First-principles data

[PET-OMat-S (machine-learned potential)] GaAlN2 (space group P3m1), +0.75% biaxial strain in the (0001) plane: mean atomic volume = 11.3 A^3/atom
[r2SCAN] GaFe3O (space group #221): near-Fermi-level density of states (DOS, window half-width ≈ 0.2 eV) = 0.648 states/eV per atom, spin polarization near the Fermi level = -23.13 %, largest single-site spin moment (m_max) = 2.346 Bohr magnetons
[r2SCAN] silicon(IV) oxide (space group #20), +2% [001] uniaxial strain: computed band-gap energy = 6.25 eV [measured: unstrained SiO2 (phase not stated): band gap = 9.0 eV (indirect)]
[PBEsol+D3] tetragonal indium sulphide: computed band-gap energy = 1.05 eV [measured: band gap = 2.0 eV (β, direct)]
[PBE] GaAl5As4Sb2 (space group #1), (100) in-plane biaxial strain of +2%: electron band mass = 0.07 m₀
[PBEsol] Pt2FeCuF12 (space group #2), -2.25% axial strain along [100] at fixed cross-section: largest single-site spin moment (m_max) = 3.880 Bohr magnetons, energy relative to the unstrained structure = 1.550 meV per atom, uniaxial stress (tension positive) = -1.206 GPa
[PBEsol] AlInN2 (space group #156): mean atomic volume = 12.9 A^3/atom
[PET-MAD-S 1.6 (machine-learned potential)] B2 ScMg (space group #221), +1% [110] uniaxial strain: softest optical mode frequency at q = 0 (negative if unstable) = 270.0 cm-1
[PBE] BST 50/50 (space group #25): computed smallest valence-to-conduction band gap at the same k-point = 2.332 eV [measured: BaSrTi2O6 (alloy, Pm-3m): smallest direct gap = 3.96 eV (film, optical transmittance)]
[PBE] ZnCdSSe (space group #8), (010) in-plane biaxial strain of +1.5%: electron band mass = 0.10 m₀
[mBJ] delafossite CuTaN2 (space group R-3m) (remark: doubtful): hole eff. mass (directional harmonic avg.) = 0.424 m₀
[PET-OMAD-S (machine-learned potential)] MoNb3Si8 (space group #10): mean atomic volume = 14.1 A^3/atom